formula  symmetry  case  theory  volume per atom [A^3/atom]  measured
titanium sulfide TiS  P-6m2, hexagonal  P = 4 GPa  PET-OMAD-S (machine-learned potential)  13.9  TiS (R-3m) at ambient pressure: volume = 14.86 Å³/atom (diffraction)
intermetallic Ta5Ga3  I4/mcm, tetragonal  +0.8% equibiaxial strain in (110)  DFT (PBEsol)  16.6  -
intermetallic Co2Pt3Ni3  Pm, monoclinic  -  PET-OMat-S (machine-learned potential)  12.8  -
Cs6TaNbSe8  P-43m  -  DFT (r2SCAN)  41.5  -
intermetallic V3Al  P4/mmm, tetragonal  -  SOGGA  13.4  -
titanium vanadium nitride Ti3VN4  Cmmm, orthorhombic  -2.25% equibiaxial strain in (001)  GFN1-xTB (tight binding)  8.3  -
C2In12NP3  P1, triclinic  -  MACE-MPA-0 (machine-learned potential)  21.6  -
intermetallic MgPt5Al4  P4/mmm, tetragonal  -  SevenNet-0 (machine-learned potential)  15.1  -